Calculated properties

| Compound | Space group | Case | observed | Theory | Remark | Result |
|---|---|---|---|---|---|---|
| wurtzite magnesium telluride | P6$_{3}$mc, no. 186 | (10$\bar{1}$0)-oriented surface, slab thickness = 12.0 Å | - | PET-OMAD-S (machine-learned potential) | - | specific surface energy 0.31 J/m^2 |
| zinc blende aluminum nitride | - | - | AlN (P63mc): volume = 10.43 Å³/atom (diffraction) | PBEsol | - | volume 10.6 Å³/atom |
| trigonal InGaN$_{2}$ | P3m1, no. 156 | P-for-N substitution (next to 1 Ga and 3 In), sublattice concentration 1/18 | - | PBE | - | a-axis length 3.426 angstrom; lattice parameter c 5.632 angstrom; average bond length at the dopant site (4 nearest neighbors) 2.351 angstrom; change in average atomic volume 3.404 % |
| trigonal InGa$_{3}$Al$_{2}$N$_{6}$ | P3m1, no. 156 | - | - | rSCAN | - | calculated largest spacing between adjacent energy levels near the Fermi level 1.274 eV; calculated energy separation between the highest filled and lowest empty states 1.274 eV |
| ruthenium | - | neutral lattice vacancy, supercell of 36 atoms | - | r²SCAN | - | average displacement of first-nearest-neighbor atoms away from the defect site -0.002 angstrom; maximum atomic displacement in the host lattice 0.026 angstrom |
| tetragonal lead titanate | P4mm, no. 99 | Zr-for-Ti substitution, sublattice concentration 1/6 | - | PBE | - | ΔE$_{sub}$ -0.63 eV |
| orthorhombic Zr$_{3}$AlN | Cmcm, no. 63 | neutral antisite Al on the Zr sublattice (15-fold site), 30-atom cell, μ$_{i}$ = μ$_{i}$(pure element) | - | r²SCAN | doubtful: it includes the strain energy of another functional's geometry | ΔE$_{f}$ 2.11 eV |
| AlCu | - | (11-20) film, about 8 Å thick, with In for the outermost Al | - | PBEsol | doubtful | D(E) averaged from about 0.2 eV below to about 0.2 eV above E$_{F}$ 0.273 states/eV per atom |
| tetragonal CoIrSi$_{4}$ | P4/mmm, no. 123 | (101)-oriented surface, slab thickness = 12.8 Å | - | PET-OMat-S (machine-learned potential) | - | specific surface energy 1.04 J/m^2 |
| delafossite PdCoO$_{2}$ | - | - | - | PBE | - | enthalpy of formation -0.84 eV atom⁻¹ |
| In3AlN4 | Pm | neutral N vacancy (site 3 of 4), 32-atom cell, from the pure elements | - | PET-OMat-S (machine-learned potential) | - | ΔE$_{f}$ 1.62 eV |
| tetragonal CdHg$_{4}$Se$_{5}$ | I$\bar{4}$m2, no. 119 | (100)-oriented surface, slab thickness = 8.9 Å | - | AM05 | - | CBM depth below vacuum 4.58 eV |
| trigonal WSiC$_{2}$ | P3m1, no. 156 | B-for-C substitution (next to 4 Si), sublattice concentration 1/16 | - | rev-vdW-DF2 | doubtful: it includes the strain energy of another functional's geometry | ΔE$_{sub}$ 1.10 eV |
| trigonal In$_{2}$AsSb | P3m1, no. 156 | (11$\bar{2}$0)-oriented surface, slab thickness = 9.0 Å | - | PBE | - | VBM depth below vacuum 4.89 eV |
| α-quartz germanium dioxide | - | N-for-O substitution, sublattice concentration 1/18 | - | PBE | doubtful: it includes the strain energy of another functional's geometry | ΔE$_{sub}$ 4.56 eV |
| monoclinic W$_{3}$MoS$_{8}$ | Cm, no. 8 | isolated sheet, 1 ML | Mo0.25W0.75S2 (alloy, P63/mmc): optical gap = 1.9 eV (1 layer, reflectance contrast at room temperature) | PBE+D3(BJ) | - | calculated energy gap 1.86 eV |
| rhombohedral PdAu | R$\bar{3}$m, no. 166 | neutral vacant Pd site, biaxial ε$_{∥}$ = -0.5% in (0001) ({111} in cubic indices), 32 atoms/cell | - | PBEsol | doubtful | D(E) averaged from about 0.4 eV below to about 0.4 eV above E$_{F}$ 0.672 states/eV per atom |
| B2NP | R3m | Ga substituting for B (next to 1 N), 1 in 26 | - | LAK | doubtful: it includes the strain energy of another functional's geometry | ΔE$_{sub}$ 4.70 eV |
| niobium | - | (110)-oriented surface, slab thickness = 13.9 Å | Nb (Im-3m): mean surface energy = 2.1 J/m² (high temperature, printed temperature unit doubtful) | PBE | doubtful: it includes the strain energy of another functional's geometry | specific surface energy 2.15 J/m^2 |
| monoclinic Cd$_{2}$InGa$_{3}$S$_{8}$ | C2, no. 5 | - | - | LDA | doubtful: it includes the strain energy of another functional's geometry | enthalpy of formation -0.70 eV atom⁻¹ |
| WMoS4 | P-6m2 | V substituting for W, 1 in 4 | - | vdW-DF-C09 | doubtful: it includes the strain energy of another functional's geometry | ΔE$_{sub}$ -0.27 eV |
| monoclinic Cs$_{3}$La$_{2}$LuS$_{6}$ | C2/m, no. 12 | - | - | PBE+D3(BJ) | doubtful: it includes the strain energy of another functional's geometry | enthalpy of formation -2.00 eV atom⁻¹ |
| orthorhombic SnHfSi$_{2}$O$_{8}$ | Imm2, no. 44 | - | - | PBEsol | - | calculated energy gap 2.58 eV |
| orthorhombic W$_{2}$S$_{3}$Te | Pmn2$_{1}$, no. 31 | - | - | PET-OMAD-S+D3(BJ) (machine-learned potential) | - | enthalpy of formation -0.76 eV atom⁻¹ |
| triclinic GeSi$_{2}$ | P1, no. 1 | B-for-Si substitution (site 2 of 8), sublattice concentration 1/16 | - | PET-OMat-S (machine-learned potential) | - | ΔE$_{sub}$ 0.65 eV |
| BiSbTe$_{3}$ | - | isolated sheet | - | PBE | doubtful | CBM depth below vacuum 4.20 eV |
| tetragonal BaCdAsF | P4/nmm, no. 129 | - | - | PBEsol | - | enthalpy of formation -1.89 eV atom⁻¹ |
| tetragonal SnPb$_{2}$CGe$_{2}$ | I$\bar{4}$m2, no. 119 | - | - | MACE-MPA-0 (machine-learned potential) | - | enthalpy of formation 0.59 eV atom⁻¹ |
| CuAl2-type Zr$_{2}$Fe | - | (101)-oriented surface, slab thickness = 6.3 Å | - | PBEsol | - | D(E) averaged from about 0.2 eV below to about 0.2 eV above E$_{F}$ 1.389 states/eV per atom |
| H4MgCdO4 | C2/m | - | - | r²SCAN+rVV10 | - | B$_{0}$ 58 GPa |
| InGaAl2O6 | R3, rhombohedral | neutral Ga vacancy, 40-atom supercell, referenced to the pure elements | - | MACE-MPA-0+D3(BJ) (machine-learned potential) | - | ΔE$_{f}$ 8.25 eV |
| Pb2SSe | R-3m | P substituting for S, 1 in 7 | undoped PbS0.5Se0.5 (alloy, Fm-3m): band gap = 0.33 eV (300 K) | LAK | - | calculated largest spacing between adjacent energy levels near the Fermi level 0.950 eV; calculated energy separation between the highest filled and lowest empty states 0.000 eV |